* CdCu2SiSe4 (space group Pmn2_1, #31), tantalum substitutional on cadmium, on 1 of 4 sublattice sites: HSE06 theoretical widest gap near the Fermi level 0.849 eV, theoretical gap between filled and empty levels 0.313 eV, net spin moment of the cell 1 μB, largest spin moment on one atom 0.685 μB
* Mo3S5Te, selenium substitutional on sulfur (site 3 of 5) in a sheet, on 1 of 15 sublattice sites: HSEsol theoretical widest gap near the Fermi level 2.095 eV, theoretical gap between filled and empty levels 2.095 eV
* melilite-type V2CoK2O7, nitrogen substitutional on oxygen (next to 2 V), on 1 of 14 sublattice sites: MS0 theoretical widest gap near the Fermi level 1.781 eV, theoretical gap between filled and empty levels 0.000 eV
* MoO3-II (space group P21/m), Zn substituting for Mo, 25% Zn: HSE06 (remark: doubtful) theoretical widest gap near the Fermi level 1.460 eV [measured: undoped MoO3 (Pnma): band gap = 2.9 eV]
* Al2Ga6P3As5 (space group Pm, #6), neutral aluminum antisite on the phosphorus site (site 1 of 3), 32-atom simulation cell: mBEEF (remark: doubtful: the moment doesn't fit the electron count, so bands are partly filled on this k-mesh) theoretical widest gap near the Fermi level 0.633 eV, theoretical gap between filled and empty levels 0.000 eV
* ZrCuNaS3 (space group Cmcm, #63), cadmium substitutional on copper, on 1 of 6 sublattice sites: PBEsol theoretical widest gap near the Fermi level 0.624 eV, theoretical gap between filled and empty levels 0.000 eV [measured: undoped ZrCuNaS3 (Cmcm): band gap = 1.4 eV (powder, diffuse reflectance)]
* Zn6SSe2Te3 (space group P3m1, #156): PBE0 theoretical widest gap near the Fermi level 2.107 eV, theoretical gap between filled and empty levels 2.107 eV
* ZnCd2MgTe4 (space group C2, #5): HSE06 theoretical widest gap near the Fermi level 2.104 eV, theoretical gap between filled and empty levels 2.104 eV
* anti-bixbyite trimagnesium dinitride, indium substitutional on magnesium, on 1 of 24 sublattice sites: HSE06 theoretical widest gap near the Fermi level 2.241 eV, theoretical gap between filled and empty levels 0.000 eV [measured: undoped Mg3N2 (anti-bixbyite, Ia-3): band gap = 2.8 eV]
* PbLaCsF6 (space group P3, #143), neutral lithium at an interstitial site, 27-atom simulation cell: AM05 theoretical widest gap near the Fermi level 3.527 eV, theoretical gap between filled and empty levels 0.504 eV
* CdPbBr2I2 (space group C2/m, #12): B3PW91 theoretical widest gap near the Fermi level 3.766 eV, theoretical gap between filled and empty levels 3.766 eV
* HgTi2Cl4 (space group C2/m, #12), bromine substitutional on chlorine (site 2 of 2), doped with 12.5% bromine: HSEsol (remark: doubtful: the cells may differ in a second way, such as a distortion that only some of them made, so their differences needn't come from the stated change) theoretical widest gap near the Fermi level 0.835 eV, theoretical gap between filled and empty levels 0.835 eV
* lithium superoxide (space group P2_1/c, #14), neutral oxygen vacancy (3-fold site), 24-atom simulation cell: HSE06 (remark: doubtful: a missing or small moment may come from starting with too little spin, or none) theoretical widest gap near the Fermi level 3.357 eV, theoretical gap between filled and empty levels 1.969 eV
* K2CaCdSb2 (space group P-4m2): HSE06 theoretical widest gap near the Fermi level 1.312 eV, theoretical gap between filled and empty levels 1.312 eV
* ordered WS0.5Te1.5 (space group P-3m1, #164): HSE06 theoretical widest gap near the Fermi level 0.452 eV, theoretical gap between filled and empty levels 0.452 eV
* NaBC (space group P-6m2, #187): HSE06 theoretical widest gap near the Fermi level 0.931 eV, theoretical gap between filled and empty levels 0.931 eV